DFT results

ThSb₂ (thorium diantimonide) (space group P4/nmm) by r²SCAN -> V/N 29.8 Å3/atom [experiment: volume 28.97 Å³/atom (diffraction)]
V₈CN (space group P4/mmm) by MACE-MPA-0 (machine-learned potential) -> E_form -0.31 eV per atom
ScGa₂BAs₄ (space group Pm) by GGA-PBEsol -> computed Eg (direct) 0.292 eV
Ge2SiC (space group P3m1), at 8 GPa by LAK (remark: doubtful) -> DOS within ~0.2 eV of EF 0.222 states/eV per atom
LaBiAl₂O₆ (space group I4̄2m) by GGA-PBEsol -> unit-cell parameter a 5.322 Å, c 7.629 Å, calculated density 7.651 g/cm3, mean nearest-neighbour distance 2.020 Å
HfZrTi₂S₈ (space group P3m1) by PET-MAD-S 1.6+D3(BJ) (machine-learned potential) -> elastic stiffness c44 11.26 GPa, VRH Poisson's ratio 0.232
Au₃Cu₃Bi₂ (space group Amm2), at the lattice parameters of Au₃Cu₃Sn₂ by r²SCAN -> computed band gap Eg 0.00 eV
PtPdCo2 (space group Pmmm) by GGA-PBE -> net spin moment 1.13 μB/atom
tetradymite-type Sb₂SeTe₂, biaxially strained by +0.8% in the (0001) plane by vdW-DF-C09 -> minimum optical phonon frequency ω_min at the Γ point (imaginary modes negative) 43.78 cm-1
TiMo (space group Cmmm), under uniaxial strain of +3% in the [001] direction by r²SCAN -> DOS within ~0.2 eV of EF 1.281 states/eV per atom, avg. Fermi velocity vF 4.213 10⁵ m/s, applied uniaxial stress (σ > 0 for tension) 4.062 GPa
TiMoS₂Se₂, 2D sheet by r²SCAN (remark: doubtful) -> DOS at EF 0.500 states/eV per atom
Ni4AuCuSn2 (space group Amm2) by LDA (remark: doubtful: it relaxed to a cell whose proportions differ from the given one's by over 8%) -> computed band gap Eg 0.00 eV